| Formula | Symmetry | System | Functional | Remark | Result | experiment |
|---|---|---|---|---|---|---|
| Zn₂NiCoZr₂Sc₂ | No. 107 | external pressure of 2 GPa | DFT (PBEsol) | - | lowest zone-centre optic mode frequency (negative when imaginary) 82.89 cm^-1 | - |
| PbZn3TeSSe2 | Cm | - | HSE06 hybrid DFT | doubtful: the cell and its end members may not have kept one structure | PbZn₃S₂Se₂–PbZn₃Te₂Se₂ mixing energy (Cmm2 endmembers as reference) -7.677 meV per atom | - |
| W₃NbS₂Se₆ | No. 156 | - | GFN1-xTB (tight binding) | - | electronic density of states near the Fermi level (within about 0.4 eV) 0.345 states/eV per atom | - |
| HfTa2CN2 | Immm | - | DFT (PBEsol) | - | polycrystalline longitudinal sound velocity 5.987 km s⁻¹; shear sound speed (polycrystalline) 3.327 km s⁻¹; elastic-constant Debye temperature T_D 496.3 K | - |
| Zn₃Cd₂S₂Se₃ | No. 44 | - | r2SCAN meta-GGA | - | lowest zone-centre optic mode frequency (negative when imaginary) 34.50 cm^-1; ε_∞ (isotropic average) 6.130; long-wavelength refractive index n_∞ averaged over polarisation directions 2.476 | - |
| AlInNa₂SeS₃ | No. 1 | - | GW (G0W0 from r²SCAN) | - | calculated band gap E_g 4.2 eV | - |
| Bi₄Te₄I₃Cl | No. 8 | - | r²SCAN+D3(BJ) | - | lowest zone-centre optic mode frequency (negative when imaginary) 15.88 cm^-1 | - |
| VPt | P4/mmm | +2% biaxial strain in the (001) plane, other dimensions held | WC | - | calculated band gap E_g 0.0 eV | - |
| PtMn₃C | No. 115 | lattice fixed to that of Mn₃PtN | PBEsol+SOC | - | electronic density of states near the Fermi level (within about 0.4 eV) 0.743 states/eV per atom; largest local magnetic moment (spin contribution) 2.475 μ_B; maximum on-site orbital magnetic moment (absolute value) 0.061 μ_B | - |
| Zn2SiGeN4 | Pc | - | HSE12s | - | calculated band gap E_g 4.4 eV | - |
| Al₃IrMg₂ | No. 166 | - | vdW-DF3-opt2 | - | formation energy -0.4 eV per atom | - |
| RuAl5 | P-3m1 | - | r2SCAN meta-GGA | without LO-TO splitting | top zone-centre optical mode 361 cm^-1 | - |
| Mo3AsP2 | P-6m2 | - | PET-OMat-S (machine-learned potential) | - | formation energy -0.5 eV per atom | - |
| Ti₂ZrScP₂ | No. 107 | - | WC | - | calculated band gap E_g 0.0 eV | - |
| Rb₄Sn₃GeSb₂Bi₂ | No. 8 | - | r2SCAN meta-GGA | - | volume 39 Å3/atom | - |
| SnZnF₆ | No. 149 | - | vdW-DF2 | - | elastic modulus C13 39.87 GPa; elastic modulus C33 102.8 GPa; elastic modulus C44 36.47 GPa; ν_H 0.278; polycrystalline longitudinal sound velocity 4.313 km s⁻¹; shear sound speed (polycrystalline) 2.391 km s⁻¹ | - |
| SnNi₄Zr | No. 216 | - | r2SCAN meta-GGA | - | unit-cell edge length a 6.866 Å; crystallographic density D_x 9.124 g cm⁻³; mean nearest-neighbor separation 2.564 Å | - |
| cubic perovskite CsHgF3 | Pm-3m | - | LDA (VWN) | - | calculated band gap E_g 0.4 eV | - |
| MgZn3S2Se2 | R3m | +0.5% uniaxial strain along [0001] | r2SCAN meta-GGA | - | static dielectric constant κ 9 | - |
| MnSi₂ | No. 140 | - | HSE06 hybrid DFT | - | lowest zone-centre optic mode frequency (negative when imaginary) -62.20 cm^-1 | - |
| PtTe₂ | No. 164 | - | HSE06+D3(BJ) | - | calculated band gap E_g 0.0 eV | PtTe2 (1T monolayer, P-3m1): band gap 0.51 eV (monolayer, film, scanning tunneling spectroscopy) |
| Mg₂SrTeO₆ | No. 148 | external pressure of 10 GPa | G0W0+BSE | - | binding energy E_b of the lowest-energy direct exciton 1.380 eV; spectral position of the lowest-energy bright exciton 6.484 eV; n(589 nm) with excitonic effects 1.791 | - |
| PbPtMg₂Sr | No. 107 | - | HSE06 hybrid DFT | - | formation energy -0.6 eV per atom | - |
| KSeO₂F | No. 11 | - | GW (G0W0 from r²SCAN) | - | calculated band gap E_g 7.1 eV | - |